compound & space group & case & method & result & experimental value \\
\hline
monoclinic La$_4$Au$_3$Ag & Pm & $\mathrm{Ba_{La}}$ center (site 4 of 4), 1/16 substitution & r2SCAN & cell parameter a 5.962 Å; cell length b 4.912 Å; unit cell dimension c 7.688 Å; average distance from the dopant site to its 7 nearest neighbors 3.327 Å; ΔV$_{atom}$/V$_{atom}$ 1.033 % & - \\
orthorhombic W$_3$Ru$_3$Pt$_2$ & Pmmm & - & r2SCAN & cell parameter a 3.902 Å; cell length b 3.915 Å; unit cell dimension c 7.678 Å & - \\
tetragonal SrRh$_2$Al$_2$ & P4/nmm & - & r2SCAN & cell parameter a 4.350 Å; unit cell dimension c 10.06 Å; ρ 6.063 g/cm3; mean nearest-neighbour distance 2.640 Å; minimum atomic pair distance r$_{min}$ 2.469 Å & - \\
MgZn5S3Te3 & P3m1 & - & r2SCAN & cell parameter a 4.110 Å; unit cell dimension c 20.06 Å & - \\
CaPtSn & P31m & Zn substituting for Sn, 1 in 9 & r2SCAN & cell parameter a 7.354 Å; unit cell dimension c 4.204 Å; average distance from the dopant site to its 4 nearest neighbors 2.797 Å; ΔV$_{atom}$/V$_{atom}$ -0.978 % & - \\
BaAs2O6 & C2/c & I substituting for As (6-fold site), 1 in 8 & HSE06 & cell parameter a 7.416 Å; cell length b 18.50 Å; unit cell dimension c 5.099 Å; average distance from the dopant site to its 6 nearest neighbors 2.104 Å; ΔV$_{atom}$/V$_{atom}$ 5.103 % & - \\
tetragonal Ti$_3$Co$_5$B$_2$ & P4/mbm & - & r2SCAN & cell parameter a 8.353 Å; unit cell dimension c 3.047 Å & a = 8.489, c = 3.038 Å (diffraction) \\
orthorhombic CsUTiTe$_5$ & Pmma & - & PBEsol & cell parameter a 6.055 Å; cell length b 8.361 Å; unit cell dimension c 10.09 Å & a = 6.13, b = 8.24, c = 10.363 Å (single crystal, 113 K, single-crystal X-ray diffraction, on the paper's own axes) \\
cubic MgPt$_7$ & Fm$\bar{3}$m & - & r2SCAN & cell parameter a 7.866 Å & a = 7.824 Å (cubic) \\
trigonal Pb$_2$CdS$_3$ & P$\bar{3}$m1 & $\mathrm{Se_{S}}$ center (next to 3 Cd and 3 Pb), 1/27 substitution & r2SCAN & cell parameter a 4.104 Å; unit cell dimension c 10.08 Å; average distance from the dopant site to its 6 nearest neighbors 2.940 Å; ΔV$_{atom}$/V$_{atom}$ 0.475 % & - \\
cubic Sr$_3$InO & Pm$\bar{3}$m & - & r2SCAN & cell parameter a 5.203 Å & - \\
Sc4Rh2CoZn & R-3m & Ti substituting for Sc (next to 1 Co, 4 Rh, 6 Sc and 3 Zn), 1 in 16 & r2SCAN & cell parameter a 4.526 Å; unit cell dimension c 22.30 Å; average distance from the dopant site to its 14 nearest neighbors 2.936 Å; ΔV$_{atom}$/V$_{atom}$ -0.773 % & - \\
Zr8Al4CN3 & P-3m1 & - & r2SCAN & cell parameter a 3.265 Å; unit cell dimension c 28.84 Å & - \\
tetragonal ordered Fe$_3$Ga$_{0.2}$Al$_{0.8}$ & P4/mmm & $\mathrm{Os_{Fe}}$ center (site 3 of 6), doped with 6.67% osmium & r2SCAN & cell parameter a 3.651 Å; average distance from the dopant site to its 12 nearest neighbors 2.636 Å; ΔV$_{atom}$/V$_{atom}$ 1.800 % & - \\
Nb2AlC MAX phase & P63/mmc & O substituting for C, 1 in 8 & r2SCAN & cell parameter a 3.084 Å; unit cell dimension c 14.04 Å; average distance from the dopant site to its 6 nearest neighbors 2.231 Å; ΔV$_{atom}$/V$_{atom}$ -0.615 % & - \\
tetragonal Fe$_4$Pt & I4/m & $\mathrm{Co_{Pt}}$ center, 1/5 substitution & r2SCAN & cell parameter a 6.544 Å; unit cell dimension c 2.908 Å; average distance from the dopant site to its 14 nearest neighbors 2.678 Å; ΔV$_{atom}$/V$_{atom}$ -1.462 % & - \\
hexagonal Mg$_3$PdAl$_3$Ge$_2$ & P$\bar{6}$2m & - & r2SCAN & cell parameter a 6.731 Å; unit cell dimension c 4.020 Å; ρ 4.270 g/cm3; mean nearest-neighbour distance 2.637 Å; mean Ge–neighbor distance (9 nearest neighbors) 2.779 Å & - \\
trigonal Ta$_2$NbWCo$_8$ & P3m1 & - & r2SCAN & cell parameter a 4.762 Å; unit cell dimension c 7.797 Å & - \\
monoclinic ZnAu$_2$F$_8$ & P2$_1$/c & $\mathrm{Ag_{Zn}}$ center, 1/4 substitution & r2SCAN & cell parameter a 5.562 Å; cell length b 5.472 Å; unit cell dimension c 10.97 Å; average distance from the dopant site to its 6 nearest neighbors 2.232 Å; ΔV$_{atom}$/V$_{atom}$ 1.626 % & - \\
orthorhombic RhAsS & Pmn2$_1$ & - & r2SCAN & cell parameter a 3.661 Å; cell length b 4.743 Å; unit cell dimension c 5.816 Å; ρ 6.903 g/cm3; mean nearest-neighbour distance 2.338 Å; minimum atomic pair distance r$_{min}$ 2.314 Å & RhAsS (pyrite type, Pa-3): density = 7.22 g/cm³ (298 K, X-ray density) \\
orthorhombic PtCuPS$_2$ & Cmc2$_1$ & $\mathrm{Ni_{Pt}}$ center, 1/6 substitution & r2SCAN & cell parameter a 3.659 Å; cell length b 15.68 Å; unit cell dimension c 5.711 Å; average distance from the dopant site to its 6 nearest neighbors 2.334 Å; ΔV$_{atom}$/V$_{atom}$ -1.279 % & - \\
Sr4Ga3Ge & Pmm2 & Ca substituting for Sr (next to 5 Ga and 2 Ge), 1 in 16 & r2SCAN & cell parameter a 4.344 Å; cell length b 4.726 Å; unit cell dimension c 11.81 Å; average distance from the dopant site to its 7 nearest neighbors 3.329 Å; ΔV$_{atom}$/V$_{atom}$ -0.905 % & - \\
tetragonal Ru$_6$CoAg & P4/mmm & $\mathrm{Cd_{Ag}}$ center, 1/4 substitution & r2SCAN & cell parameter a 3.779 Å; unit cell dimension c 7.597 Å; average distance from the dopant site to its 12 nearest neighbors 2.751 Å; ΔV$_{atom}$/V$_{atom}$ 0.511 % & - \\
rhombohedral Mg$_3$MoO$_6$ & R$\bar{3}$ & - & r2SCAN & cell parameter a 8.607 Å; unit cell dimension c 10.12 Å & - \\